{"compound": "tetragonal RbZrFeAs2", "space_group": "No. 119", "system": "AFM stacking of FM (110) layers", "method": "DFT-PBEsol", "atomic volume [Å³/atom]": 25.1}
{"compound": "fcc Cu", "system": "P = 12 GPa", "method": "PET-OMAD-S (machine-learned potential)", "atomic volume [Å³/atom]": 10.6, "measured": "Cu (Fm-3m) at ambient pressure: volume 11.60 Å³/atom (diffraction)"}
{"compound": "tetragonal RuCoTiSi6", "space_group": "No. 107", "method": "DFT-PBE", "atomic volume [Å³/atom]": 14.9}
{"compound": "cubic TiW", "space_group": "No. 221", "method": "PET-OMAD-S (machine-learned potential)", "atomic volume [Å³/atom]": 15.5}
{"compound": "HgZnSe2", "space_group": "P3m1", "system": "at 1 GPa", "method": "PBE+SOC", "atomic volume [Å³/atom]": 26.5}
{"compound": "tetragonal PbSiGe2", "space_group": "No. 115", "system": "uniaxial strain ∥ [110]: +0.5%", "method": "PET-MAD-S 1.6 (machine-learned potential)", "atomic volume [Å³/atom]": 26.3}
{"compound": "monoclinic Ir2Ni2SiGe3", "space_group": "No. 6", "system": "P = 16 GPa", "method": "DFT-PBE", "atomic volume [Å³/atom]": 13.5}
{"compound": "Li2TaNbS6", "space_group": "R3", "method": "DFT-PBE", "atomic volume [Å³/atom]": 19.5}
{"compound": "cubic SnSiO4", "space_group": "No. 216", "system": "P = 5 GPa", "method": "DFT-PBE", "atomic volume [Å³/atom]": 21.8}
{"compound": "L10 FePt", "space_group": "No. 123", "method": "PBE+rVV10L", "atomic volume [Å³/atom]": 13.8, "measured": "volume 13.80 Å³/atom (diffraction)"}
{"compound": "trigonal In6PAs5", "space_group": "No. 156", "system": "biaxially strained by +1.2% in the (0001) plane", "method": "DFT-r2SCAN", "atomic volume [Å³/atom]": 28.5}
{"compound": "Ba2ZrSnO6", "space_group": "Fm-3m", "system": "at 6 GPa", "method": "DFT (LDA)", "atomic volume [Å³/atom]": 13.6}